With r2SCAN, we obtain for monazite-type ThSiO4 a magnetization M of 0.00 μB per atom.
When Cu1 Rb1 S3 Te1 (P21/c) is measured, the band gap is 1.95 eV. Calculations on Cu1 Rb1 S3 Te1 (P2_1/m) with HSE06 yield a theoretical direct band gap of 2.15 eV.
With r2SCAN+rVV10, we obtain for P4 Pd1 S5 (Pbca) a mean atomic volume of 24.9 A^3/atom.
With a calculation of effective masses (r2SCAN on HSE06+D3's structure, without spin-orbit coupling), we obtain for Ag1 Rb1 Te1 (Pnma) a lowest hole effective mass in any crystal direction of 0.26 m_e, a highest hole effective mass in any crystal direction of 1.00 m_e, a VB1–VB2 splitting at the VBM of 0.12 eV, a closest approach in energy of the next band to the lowest conduction band in the vicinity of the CBM of 0.48 eV and a minimum energy spacing between the highest and second-highest valence bands near the band edge of 0.06 eV.
Calculations on F4 Hg1 In1 (P-1) with HSE06 yield a theoretical direct band gap of 4.36 eV, a density ρ of 5.59 g/cc and an energy relative to the most stable decomposition products of 14 meV per atom.
With r2SCAN, we obtain for CaZn12 (I4/mmm) a mean atomic volume of 15.3 A^3/atom.
Calculations on Bi1 I1 Mn1 Se2 (C2/m) with r2SCAN+rVV10 yield a highest magnetic moment on any atom of 4.41 μB, a saturation magnetisation μ_0M_s of 0.00 T and an energy gain of the FM state over the most stable alternative spin configuration of -25 meV per magnetic atom.
With r2SCAN, we obtain for Pr2Sc2As2O3 (I4/mmm) a mean atomic volume of 18.6 A^3/atom.
With PBEsol, we obtain for Sr3TiNb2O10 (Cmcm) a mean atomic volume of 13.0 A^3/atom.
With r2SCAN, we obtain for In1 Nd1 Ni4 (F-43m) a ΔEf of -0.29 eV atom⁻¹.
With evGW0, we obtain for As3 Cd4 Cs1 (P4/mmm) a theoretical band gap of 0.74 eV.
Calculations on RbAc2CuTeSe3 (Cc) with HSE06 yield a theoretical direct band gap of 2.66 eV.
Calculations on H1 Mg1 Rh1 (I4/mmm) with r2SCAN yield a minimum eigenvalue of the electron-phonon resistivity tensor ρe-ph at 300 K of 7.20 uOhm cm.
With r2SCAN, we obtain for Li3Tl (Fm-3m) a density ρ of 5.08 g/cc, an energy relative to the most stable decomposition products of -7 meV per atom and a density of states at the Fermi level of 0.36 per eV per atom.
With r2SCAN, we obtain for Mo1 Nb1 O6 Rb1 (Cm) a ΔEf of -2.45 eV atom⁻¹.
Calculations on Cl1 S1 Sb1 (Pna2_1) with G₀W₀@r2SCAN (with r2SCAN's spin-orbit coupling added) yield a minimum vertical band gap from one-shot GW with spin-orbit coupling of 2.80 eV and a theoretical ΔEg (direct minus fundamental, SOC-corrected G0W0) of 0.17 eV.
Calculations on half-Heusler NbRuSb (temperature: 300) with Boltzmann equation in PET-OMat, on a structure that the potential relaxed and DFT didn't yield a directionally averaged lattice contribution to the thermal conductivity at 300 K (MLFF + BTE) of 20.72 W/(m K), a lattice contribution to the thermal conductivity at 300 K, maximum over all directions (Boltzmann transport, machine-learnt potential) of 20.72 W/(m K), a smallest principal value of the MLIP-based BTE lattice thermal conductivity tensor at 300 K of 20.72 W/(m K), an anisotropy factor κ_lat(max)/κ_lat(min) at T = 300 K from the BTE with MLIP force constants of 1.00, an average isotopically pure lattice thermal conductivity at 300 K (BTE, machine-learning potential) of 21.31 W/(m K) and a phonon ⟨Γ/ω⟩ at 300 K (MLIP, BTE) of 0.4 %.
Calculations on K2NaB3O6 (C2/c) with r2SCAN, of the electrons alone, at long wavelengths yield an index of refraction of 1.531 and a birefringence Δn of 0.102.
With r2SCAN, at 300 K with vibrations, we obtain for DyPtGa (Pnma) an equilibrium volume at 300 K (r2SCAN + phonons) of 19.48 A^3/atom.
With r2SCAN, we obtain for NaLiNb2N4 (R-3m) a r2SCAN electronic dielectric constant of 9.60.
With r2SCAN+rVV10, we obtain for Cs2TaO3F (P1) a mean atomic volume of 18.3 A^3/atom.
With Boltzmann equation in PET-MAD, on a structure that the potential relaxed and DFT didn't, we obtain for As1 Lu1 O4 (I4_1/amd) (temperature: 300) a κC/(κP + κC) at 300 K (phonon BTE, ML potential) of 3 %, a proportion of heat-carrying phonon scattering due to 4-phonon interactions at 300 K (Peierls-Boltzmann equation, machine-learning force field) of 5 % and a phonon MFP at 50% of cumulative κL at 300 K from the Boltzmann transport equation with an MLIP of 48.3 nm.
With r2SCAN, we obtain for Cd1 Ge1 Na2 O4 (Pc) a mean atomic volume of 14.6 A^3/atom.
Calculations on Cu5 Ga1 Zn4 (P4/mmm) with r2SCAN yield a mean atomic volume of 12.6 A^3/atom.